{"compound": "AgZnPS₂O₂", "space_group": "C2, #5", "method": "LAK", "volume [Å³ per atom]": 18.4}
{"compound": "Cs₂TaOBr₅", "space_group": "I4mm, #107", "system": "at 6 gigapascals", "method": "PBEsol", "volume [Å³ per atom]": 26.1}
{"compound": "La₄NiPdN₄", "space_group": "Cmmm, #65", "system": "+3.6% biaxial strain parallel to (001)", "method": "PET-OMat-S (machine-learned potential)", "volume [Å³ per atom]": 18.4}
{"compound": "Nb₂Ti₄Cu₃", "space_group": "P3̄m1, #164", "method": "SevenNet-l3i5 (machine-learned potential)", "volume [Å³ per atom]": 15.5}
{"compound": "CFN", "space_group": "I4mm, #107", "method": "PET-MAD-S 1.6+D3(BJ) (machine-learned potential)", "volume [Å³ per atom]": 16.2}
{"compound": "C₁₀H₈N₂", "space_group": "P2₁/c, #14", "method": "rVV10", "volume [Å³ per atom]": 10.1, "experiment": "volume 10.67 Å³/atom (100 K, diffraction)"}
{"compound": "CaTaO₂", "space_group": "C2/m, #12", "method": "OFR2", "volume [Å³ per atom]": 11.6}
{"compound": "AgBGeO4", "space_group": "I-4", "method": "vdW-DF2", "volume [Å³ per atom]": 12.9}
{"compound": "Mn₂Au₄Pd₃", "space_group": "C2/m, #12", "method": "HSE06", "remark": "not the ground state", "volume [Å³ per atom]": 16.3}
{"compound": "ZrTaNb₆", "space_group": "Amm2, #38", "method": "r2SCAN+SOC", "volume [Å³ per atom]": 18.6}
{"compound": "Pd₂₀AgAu₃", "space_group": "I4/mmm, #139", "system": "+0.8% strain applied along the [110] axis", "method": "PET-OMat-S (machine-learned potential)", "volume [Å³ per atom]": 15.7}
{"compound": "SrZrSb₂", "space_group": "R3̄m, #166", "method": "PET-OMAD-S (machine-learned potential)", "volume [Å³ per atom]": 29.2}